Calculated properties

* monoclinic Sr3LaPd4As4 [C2/m, monoclinic]: SevenNet-0 (machine-learned potential) K0 68 GPa
* NbRuP [Pnma], (001) surface, 3.6 Å film: HSE06 hybrid DFT (remark: doubtful: it includes the strain energy of another functional's geometry) surface energy γ 2.69 J m⁻²
* D0a NbNi3: SevenNet-l3i5 (machine-learned potential) average volume per atom 12.4 Å^3/atom; vs expt.: volume = 12.44 Å³/atom (diffraction)
* Au4Cu2Zn3 [C2/m]: PET-OMAD-S (machine-learned potential) formation energy per atom -0.17 eV atom⁻¹
* rhombohedral ordered Mg0.25Hg0.75Te(11-20) surface [R3m, rhombohedral], 9.2 Å film: PBEsol+D3(BJ) calculated lowest direct band-gap energy E_dir 1.261 eV
* C40 CrSi2 [P6222], Cu substituting for Si, 1 in 18: rev-vdW-DF2 (remark: doubtful: the moment doesn't fit the electron count, so bands are partly filled on this k-mesh) total magnetic moment per cell 1.98 μB, largest atomic spin magnetic moment 0.328 μB
* orthorhombic ordered Mo0.5W0.5PtPd [Pmm2, orthorhombic]: r2SCAN meta-GGA (remark: doubtful: it includes the strain energy of another functional's geometry) formation energy per atom -0.22 eV atom⁻¹
* Pd2Zn5, thin (100)-oriented layer, about 13 Å thick, with Hg for the outermost Zn: GAM work function φ 4.22 eV
* monoclinic HfSnSSe3 [Pm, monoclinic], 2D slab, 3 layers: r2SCAN+rVV10 cleavage energy 0.30 J m⁻²
* rhombohedral Ba6AgN [R-3, rhombohedral], neutral nitrogen-site vacancy, 32-atom cell, from the pure elements: SevenNet-l3i5 (machine-learned potential) defect formation enthalpy ΔHf 1.52 eV
* monoclinic Ti2V6C4AsP3 [Cm, monoclinic]: HSE06 hybrid DFT (remark: doubtful: the average over energy may be far from the value at the Fermi level itself, and can even change the other way) mean density of states in a window of roughly ±0.4 eV centred on EF 0.285 states/eV per atom
* tetragonal Co2PtNi(100) surface [I4/mmm, tetragonal], 3.6 Å film: r2SCAN meta-GGA (remark: doubtful) mean density of states in a window of roughly ±0.2 eV centred on EF 0.882 states/eV per atom
* cubic Ba2FeNbO6 [Fm-3m, cubic]: DFT (PBEsol) (remark: not the ground state) calculated gap between the highest occupied and lowest unoccupied levels 0.000 eV
* Li2H6PtO6 [P-3], sheet, 2 layers: r2SCAN meta-GGA electron affinity χ 1.26 eV
* Ta2NbAl2 [P4/mbm], (100) surface, 13.9 Å film: r2SCAN meta-GGA surface energy γ 2.78 J m⁻²
* tolbachite (CuCl2): DFT-LDA net magnetic moment μ 0.00 μB per atom
* trigonal IrGe4 [P3_121, trigonal], substitutional rhenium impurity at the germanium site (site 2 of 3), 1 in 24: r2SCAN meta-GGA unit-cell parameter a 6.169 Å, lattice parameter c 7.898 Å, mean dopant–neighbour distance over the 4 closest atoms 2.551 Å, volume change per atom -0.872 %
* monoclinic ordered In0.5Ga0.5S [C2/c, monoclinic]: PET-OMat-S (machine-learned potential) formation energy per atom -0.56 eV atom⁻¹
* tetragonal La2CoPdC [P4/mmm, tetragonal], neutral lanthanum-site vacancy, 30-atom cell: DFT (PBEsol) mean density of states in a window of roughly ±0.4 eV centred on EF 0.560 states/eV per atom
* tetragonal MnCo3Ga4 [P4/mmm, tetragonal], substitutional palladium impurity at the cobalt site (8-fold site), 1 in 12: PBEsol+DMFT maximum dynamically screened moment of a d shell in the paramagnetic state 2.396 μB, maximum short-time (τ = 0) d-shell moment 2.870 μB
* SrInB2O6 [R-3], Al substituting for B, 1 in 8: r2SCAN+SOC (remark: doubtful: it includes the strain energy of another functional's geometry) substitution energy E_sub -0.21 eV
* α′-Ga2S3 [Cc, monoclinic], substitutional sodium impurity at the gallium site (site 2 of 2), 1 in 12: DFT (PBEsol) substitution energy E_sub 0.83 eV
* CrSCl [Pmmn], sheet, 2 layers: HSE06 hybrid DFT net magnetic moment μ 1.00 μB per atom
* tetragonal Sc4RuAg3(110) surface [P4/mmm, tetragonal], 4.6 Å film: r2SCAN meta-GGA surface energy γ 1.33 J m⁻²